Calculated properties

Crystal, Space group, System, Method, Remark, Result, measured
BaPd3Ag2, Cmmm, -, r²SCAN, -, G 36 GPa; Young's modulus (Y) 96 GPa, -
N4 Ti5 Y1, C2/m, (11-2) facet, r²SCAN, -, vacuum work function 2.91 eV, -
MoRu4Al3, I4/mmm, -, r²SCAN, -, cell volume per atom 13.6 Å³/atom, -
O14 Ru3 Sr6, P3, neutral point defect V(O), r²SCAN, -, vacancy-induced change in total magnetic moment 0.00 μ_B, -
cubic SrSnO3, Pm-3m, (100) surface, "HSE06, as a correction to r2SCAN+rVV10", from the mean of two faces 0.7 eV apart, "ionization potential from the HSE06 hybrid functional 5.74 eV; E_vac − E_CBM (HSE06, most stable face) 2.47 eV", "SrSnO3 (Pnma): ionisation energy = 7.923 eV (film, 11 nm, in situ UPS)"
Ge1 In2 Mg1 N4, I-42m, point defect Agᵢ, r²SCAN, with one Mg atom pushed out of its site, relaxation volume of one Ag interstitial 22.7 Å^3, -
α′-Ag₃In, Pm-3m, (111) facet, r²SCAN, -, r2SCAN-calculated hydrogen adsorption energy ΔE_H 0.09 eV; r²SCAN adsorption energy of OOH 3.726 eV; difference in adsorption energy (H minus OOH) at the r2SCAN level -3.64 eV, -
Ca1 Cr1 O4 Pr1, Cmc2₁, -, r2SCAN+rVV10, -, average electron effective mass 0.83 m_e, -
corundum-type Mg₄Ta₂O₉, -, point defect Cuᵢ, "r2SCAN, against HSE06's band edges", -, "donor ionization energy 1.00 eV; deepest defect energy level (above the VBM or below the CBM, whichever is closer) 2.68 eV", -
ordered HgSiSb₁.₅P₀.₅, C2, -, r2SCAN+rVV10, -, theoretical energy gap 0.09 eV, -
Ag1 Ga2 Pr1, R-3m, (01-12) facet, r²SCAN, -, r2SCAN energy change on adsorption of CH₄ without dissociation -0.27 eV, -
In2 Ni21 P6, Fm-3m, -, r²SCAN, -, net magnetization 0.00 μ_B/atom, -
Hf2 Te3, R-3, point defect Nᵢ, r2SCAN+rVV10, -, interstitial nitrogen binding energy 0.57 eV; relaxation volume of one N interstitial 16.6 Å^3; total magnetic moment of the cell with one extra N atom relative to the pristine cell 0.00 μ_B, -
ErCu3Se3, P-31m, -, r²SCAN, -, density 7.28 g/cm3; E_hull (compound itself excluded from the hull) 18 meV atom⁻¹, "ErCu3Se3 (trigonal, Cu2Gd2/3Se2 type, P-3m1): density = 7.16 g/cm³ (X-ray)"
BaNbS3, P63/mmc, -, GGA-PBEsol, -, compression modulus 57 GPa, -
Cs2PtC2, P-3m1, -, r²SCAN, -, density 5.51 g/cm3; E_hull (compound itself excluded from the hull) -50 meV atom⁻¹; cohesive energy (E_coh) 4.63 eV atom⁻¹, -
3R-TaSe₂, R3m, -, r2SCAN+rVV10, -, cell volume per atom 22.4 Å³/atom, TaSe2 (P63/mmc): volume = 21.75 Å³/atom (diffraction)
Ba2 In1 Te5 Y1, Cmc2₁, -, DD-r2SCANH with spin-orbit coupling, -, offset of the lowest direct gap above the band gap computed with DD-r²SCANH 0.00 eV, -
Cu2 Sc1, I4/mmm, (211) facet, r²SCAN, -, vacuum work function 3.44 eV, -
Bi16 Lu1 Mg7 O48, Fmmm, (011) facet, r²SCAN, -, surface energy per unit area 1.18 J m⁻², -
Ge4 Y3, Cmcm, -, r²SCAN, -, G 54 GPa; Young's modulus (Y) 133 GPa, -
TlSe-type InGaSe2, I4/mcm, (100) surface, RPBE, perhaps lowered by a distortion, surface energy per unit area 0.05 J m⁻², -
C1 Cs2 O3, P2₁/c, -, G₀W₀@r2SCAN, -, one-shot GW band gap 6.64 eV, -
Sr16Hg16Cd32O, C2/m, no spin, r²SCAN, -, E_form -0.42 eV atom⁻¹, -